Simulation summary

When barium carbonate (R3m, no. 160) is calculated with r2SCAN (remark: without LO-TO splitting), the top zone-centre optical mode is 1412 cm-1. As measured, BaCO3 (Pnma) has a highest zone-centre phonon of 1520 cm⁻¹ (unpolarised Raman).
When AgBSn (P63/mmc, no. 194) is calculated with PBE, the theoretical VBM–CBM gap is 0.00 eV.
We ran PBEsol on SnFeBa2O6 (Cmmm, no. 65) (remark: doubtful) and found that its spin polarisation near the Fermi level is -17.72 %.
When NbHfIn2Si2 (P-3m1, no. 164) is calculated with PBE, the formation enthalpy is 0.13 eV atom⁻¹.
When AlGaYN3 (Cm, no. 8) is calculated with PBEsol, the V/N is 12.7 A^3/atom.
When V3Ta3B8 (Cm, no. 8) is calculated with MACE-MPA-0 (machine-learned potential), the lowest optical phonon frequency at Γ (imaginary shown as negative) is 143.7 cm-1.
We ran LDA on TiZrCa2O4S2 (I4mm, no. 107) and found that its theoretical density is 3.668 g/cc, its avg. NN distance rNN is 2.100 Å, its lattice parameter a is 5.353 Å, its lattice parameter c is 10.98 Å and its mean Ca-site bond distance (CN = 4) is 2.357 Å.
We ran HSE06@PBE on GeSi4C5 (P3m1) and found that its theoretical smallest direct gap is 3.919 eV.
When chalcopyrite silver selenogallate is calculated with PBEsol (remark: doubtful: the gap is so narrow that the bands may be inverted), the effective mass of electrons is 0.04 m_0.
We ran MACE-MPA-0 (machine-learned potential) on SnInCu9Sb (P4mm, no. 99) and found that its C44 is 32.66 GPa, its isotropic Poisson ratio (VRH) is 0.363, its longitudinal acoustic velocity (polycrystalline average) is 4.111 km s⁻¹, its transverse elastic wave velocity in the polycrystal is 1.905 km s⁻¹ and its Debye temperature from elastic constants is 261.6 K.
We ran LDA on Ce2SnS5 (Pbam) (-0.5% biaxial strain in the (100) plane) and found that its largest atomic spin magnetic moment is 0.617 μB, its energy difference ΔE with respect to the unstrained lattice is 0.623 meV per atom and its average in-plane stress (σxx + σyy)/2 (tensile > 0) is -0.819 GPa. In experiments on unstrained Ce2SnS5 (Pbam), the ordered moment is 1.15 μB (for Ce, in the basal plane, 1.8 K, SQUID magnetometry).
When NiMnBa2O6 (P4/mmm, no. 123) is calculated with revPBE, the D(E) averaged from about 0.2 eV below to about 0.2 eV above EF is 0.962 states/eV per atom, the spin polarisation near the Fermi level is -0.44 % and the largest atomic spin magnetic moment is 2.383 μB.
When Sn2GeSiO8 (P2/m, no. 10) (-1% isotropic strain within the (001) plane) is calculated with rigid-ion Morse (force field), the V/N is 10.2 A^3/atom.
We ran LDA+U on AsVO4 (Cmcm, no. 63) and found that its largest atomic spin magnetic moment is 1.879 μB.
We ran GW (G0W0 from PBEsol) on half-Heusler TiPtGe (F-43m) and found that its theoretical VBM–CBM gap is 1.26 eV.
We ran PBE0@PBE on GeSi3O8 (Immm, no. 71) and found that its theoretical VBM–CBM gap is 6.28 eV.
We ran SevenNet-0 (machine-learned potential) on Al4InBN6 (P3m1, no. 156) and found that its formation enthalpy is -0.91 eV atom⁻¹.
We ran PBEsol on ZnTi (Pm-3m, no. 221) (in the unit cell of TiFe) (remark: without LO-TO splitting) and found that its top zone-centre optical mode is 315 cm-1.
We ran PBEsol on TiAl2BaO6 (R32, no. 155) and found that its effective mass of electrons is 1.03 m_0.
When In8SeSTe6 (Cmm2, no. 35) is calculated with r²SCAN+rVV10, the V/N is 31.0 A^3/atom.
When Mo2Se3Te (P3m1, no. 156) (-0.75% isotropic strain within the (0001) plane) is calculated with PBE+D3(BJ), the lattice parameter a is 3.306 Å, the lattice parameter c is 13.01 Å, the theoretical density is 7.503 g/cc, the avg. NN distance rNN is 2.556 Å, the d_min(Mo–first shell) is 2.521 Å and the largest Mo–ligand distance in the first coordination shell is 2.700 Å.
When AuRuMoTi (F-43m, no. 216) (P = 2 GPa) is calculated with PBEsol, the V/N is 15.4 A^3/atom.
We ran PBEsol on potassium hexafluoropalladate(IV) (Fm-3m, no. 225) and found that its Voigt–Reuss–Hill shear modulus is 9.77 GPa, its VRH Young's modulus is 25.20 GPa, its C11 is 33.24 GPa, its C12 is 13.32 GPa and its C44 is 9.65 GPa.
When barium iron tantalate (P4/mmm, no. 123) (-2% isotropic strain within the (001) plane) is calculated with PBE (remark: not the ground state), the V/N is 13.6 A^3/atom.
We ran PET-OMat-S (machine-learned potential) on SnFeIr2 (Fm-3m, no. 225) and found that its formation enthalpy is 0.06 eV atom⁻¹.
When Sn2Zn3MgSi2N8 (C2, no. 5) (+2.4% [100] uniaxial strain) is calculated with PET-OMAD-S+D3(BJ) (machine-learned potential), the energy difference ΔE with respect to the unstrained lattice is 3.719 meV per atom and the uniaxial normal stress (compression negative) is 4.200 GPa.
When rhombohedral scandium(III) fluoride (R-3c, no. 167) (in the unit cell of InF3) is calculated with optB88-vdW (remark: doubtful: it relaxed to a cell whose proportions differ from the given one's by over 8%), the theoretical VBM–CBM gap is 6.39 eV.
We ran PBEsol+D3(BJ) on Ag2Li3F5 (Immm, no. 71) ((001)-plane biaxial strain: +1.6%, cell clamped out of plane) and found that its harmonic mean of the directional hole effective masses is 2.485 m_0.
When HfZrPb2O6 (Pmm2, no. 25) (-1% isotropic strain within the (001) plane) is calculated with PBEsol, the effective mass of electrons is 0.32 m_0.
We ran PBE+U on Mn2SrP2O8 (P-3, no. 147) and found that its lattice parameter a is 5.337 Å and its lattice parameter c is 8.155 Å.
We ran HSE06 on Sn4Se3S (Pm-3m, no. 221) (+2.4% isotropic strain within the (111) plane) and found that its theoretical VBM–CBM gap is 0.00 eV. In the lab, unstrained Sn4Se3S (alloy, Pnma) shows a band gap of 0.94 eV (300 K).
When Ca2Si3C (R32, no. 155) (+2.4% [1-100] uniaxial strain) is calculated with PBE, the D(E) averaged from about 0.4 eV below to about 0.4 eV above EF is 0.304 states/eV per atom, the energy difference ΔE with respect to the unstrained lattice is 2.514 meV per atom and the uniaxial normal stress (compression negative) is 1.910 GPa.